Computed values

Calculations on F4MgNa2 (C2/m) with rev-vdW-DF2 yield a ΔHf of -3.1 eV atom⁻¹.
With r2SCAN, we obtain for BeGeLa (P-6m2) a ΔHf of -0.7 eV atom⁻¹.
Calculations on antifluorite dilithium sulfide with r2SCAN yield a ΔHf of -1.5 eV atom⁻¹. Experiment gives it a formation enthalpy of -441.4 kJ/mol (298 K).
With HSE06, we obtain for B1 gallium mononitride a ΔHf of -0.1 eV atom⁻¹. In the lab, GaN (P63mc) shows a formation enthalpy of -160 kJ/mol (298 K, thermochemical tables).
With r2SCAN, we obtain for BeHTi (P4/nmm) a ΔHf of -0.2 eV atom⁻¹.
With r2SCAN, we obtain for KAsH2 (Imm2) a ΔHf of -0.3 eV atom⁻¹.
With PBEsol, we obtain for BaMg2Hg2 (I4/mmm) a ΔHf of -0.4 eV atom⁻¹.
With optB86b-vdW, we obtain for Br6NaO2W2 (Immm) a ΔHf of -1.2 eV atom⁻¹.
Calculations on HInZr (P-6m2) with r2SCAN yield a ΔHf of -0.5 eV atom⁻¹.
With r2SCAN+rVV10, we obtain for KSnSr (P6_3/mmc) a ΔHf of -0.4 eV atom⁻¹.
Calculations on Na5O12P3Si (R32) with PBEsol yield a ΔHf of -2.3 eV atom⁻¹.
With r2SCAN, we obtain for lanthanum(III) fluoride (LaF3) (P6_3cm) a ΔHf of -4.5 eV atom⁻¹. In experiments on LaF3 (P-3c1), the formation enthalpy is -1732 kJ/mol.